According to PBE, ZrCuKS$_{3}$ (Cmcm, #63) has a calculated band gap of 0.64 eV. Measurements on ZrCuKS3 (Cmcm) find a band gap of 1.4 eV (powder, diffuse reflectance).
At the B3LYP level, SrCsBrCl$_{2}$ (P4/mmm, #123) shows a calculated band gap of 6.16 eV.
At the HSE06@PBE level, Al$_{2}$InP$_{3}$ (Cmc2$_{1}$, #36) shows a calculated band gap of 2.52 eV.
At the GW (G₀W₀@PBE) level, NbTaK$_{2}$O$_{6}$ (Fm$\bar{3}$m, #225) shows a calculated band gap of 2.72 eV. Experiment gives KTa0.5Nb0.5O3 (alloy) a band gap of 3.6 eV.
At the PBE0 level, GaScO$_{3}$ (R3c, #161) shows a calculated band gap of 6.03 eV.
According to HSE06, ZrTiO4 (I-4m2) has a calculated band gap of 3.61 eV. Experimentally, ZrTiO4 (alloy, Pbcn) has a band gap of 3.65 eV (diffuse reflectance at room temperature).
According to LAK, Sb$_{2}$SC (P6$_{3}$/mmc, #194) has a calculated band gap of 0.00 eV.
At the PBE level, ZrHfSi$_{2}$O$_{8}$ (I$\bar{4}$m2, #119) shows a calculated band gap of 4.85 eV.
According to PBE, SrBaNBr (R3m, #160) has a calculated band gap of 1.55 eV.
According to PBE, HfCoNi2Si4 (Pm) (+1.6% uniaxial strain along [100], other dimensions held) has a calculated band gap of 0.00 eV.
According to HSEsol, AlBN2 (Pmmn) (at 6 GPa) has a calculated band gap of 4.40 eV.
At the PBE0@PBE level, Zr$_{2}$SrBaO$_{6}$ (P4/mmm, #123) (+3.6% biaxial strain in the (001) plane, other dimensions held) shows a calculated band gap of 5.56 eV.
At the HSE06@PBE level, AlGaN$_{2}$ (P3m1, #156) shows a calculated band gap of 4.07 eV.
At the HSEsol level, LiSi2N3 (Cmc21) shows a calculated band gap of 6.42 eV. Measurements on it find an optical gap of 6.4 eV (the energy of exciton creation, at an unstated temperature, by diffuse reflectance).
At the HSE06@PBE level, TeO3 (R-3c) shows a calculated band gap of 2.66 eV. In experiments on it, the band gap is 3.25 eV (VF3-type rhombohedral (phase I, beta-TeO3), powder).
At the rSCAN level, Ta$_{4}$ZrC$_{5}$ (R$\bar{3}$m, #166) shows a calculated band gap of 0.00 eV.
At the HSE06 level, GaN (P63/mmc) shows a calculated band gap of 2.64 eV. Experimentally, GaN (P63mc) has a band gap of 3.34 eV.
At the PBE level, Ba3TaTi2O9 (P4/mmm) (+3% uniaxial strain along [110]) shows a calculated band gap of 0.00 eV.
According to rSCAN, HfSnS4 (Cmmm) has a calculated band gap of 0.00 eV.
According to r2SCAN, Ni$_{3}$PtSi$_{4}$ (Pm, #6) (on the lattice of PtNi3Ge4) has a calculated band gap of 0.00 eV.
At the GW (G₀W₀@PBE) level, B20 osmium monosilicide shows a calculated band gap of 0.85 eV. In the lab, it shows a band gap of 0.34 eV (cubic FeSi type, 300 K).
According to LDA, RuNiGaAl (P4mm) has a calculated band gap of 0.00 eV.
At the HSE06 level, Sc$_{2}$LuLaO$_{6}$ (P$\bar{3}$m1, #164) (+1% biaxial strain in the (0001) plane) shows a calculated band gap of 4.82 eV.
At the HSE06@PBE level, NaCsI$_{2}$ (P$\bar{3}$m1, #164) shows a calculated band gap of 4.43 eV.